PBEsol+D3 predicts that orthorhombic Li2GeSe3 (Imm2) has an atomic volume of 23 Å3/atom.
r²SCAN+D3(BJ) predicts that monoclinic NaAlP2Se6 (C2) has an atomic volume of 24 Å3/atom.
r2SCAN gives LaNiGa3 (I-4m2) an atomic volume of 19 Å3/atom.
PET-MAD-S 1.6 (machine-learned potential) gives trigonal RbRhTe2 (P-3m1) an atomic volume of 29 Å3/atom.
r²SCAN+SOC gives NbPd2 (I4/mmm) an atomic volume of 16 Å3/atom.
HSE06 predicts that monoclinic BiGaO3 (Cm) has an atomic volume of 13 Å3/atom.
MEAM (force field) gives monoclinic Co2Fe (C2/c) an atomic volume of 11 Å3/atom.
HSE06 gives monoclinic ordered BaCaSi0.5Ge0.5O4 (Pm) an atomic volume of 16 Å3/atom.
r²SCAN+SOC predicts that orthorhombic PdSbAs (Pmn21) (+0.8% (001) biaxial strain) has an atomic volume of 22 Å3/atom.
rVV10 gives TiW3S5Te3 (P3m1) an atomic volume of 22 Å3/atom.
r2SCAN gives tetragonal PtNiAl2 (I-4m2) an atomic volume of 13 Å3/atom.
LDA predicts that wurtzite Si0.5Ge0.5 has an atomic volume of 21 Å3/atom.
HSE06 gives CoSb2-type IrN2 (-1.2% (010) biaxial strain) an atomic volume of 9 Å3/atom.
LDA gives ZrSn2S4Se2 (Cm) (+0.75% biaxial strain in the (010) plane) an atomic volume of 23 Å3/atom.
PBEsol predicts that rhombohedral CdBe3STe3 (R3m) has an atomic volume of 23 Å3/atom.
PBEsol predicts that C40 WSi2 (-1% axial strain in the [1-100] direction) has an atomic volume of 13 Å3/atom. When unstrained WSi2 (I4/mmm) is measured, the volume is 13.48 Å³/atom (diffraction).
PBEsol gives orthorhombic Li3Sc3Ag3Al2Ga (Imm2) (+0.5% (001) biaxial strain) an atomic volume of 16 Å3/atom.
HSE06 predicts that triclinic TaNbW2BC (P1) has an atomic volume of 13 Å3/atom.
HSE12s predicts that tetragonal Y3Hg2Ga (P4/mmm) has an atomic volume of 25 Å3/atom.
PET-OMat-S (machine-learned potential) gives cubic MgHfAgZn (F-43m) an atomic volume of 18 Å3/atom.
Stillinger-Weber (force field) gives monoclinic ordered Cd0.5Hg0.5Se0.5Te0.5 (Pm) (+1.6% axial strain in the [001] direction) an atomic volume of 31 Å3/atom.
PBEsol predicts that monoclinic Ca2AuCu3 (Cm) has an atomic volume of 19 Å3/atom.
PBEsol gives Mo2GaC MAX phase (P63/mmc) (+1% (0001) biaxial strain) an atomic volume of 13 Å3/atom.
SevenNet-l3i5 (machine-learned potential) predicts that In4AlN5 (Imm2) (-1.2% uniaxial strain along [010]) has an atomic volume of 15 Å3/atom.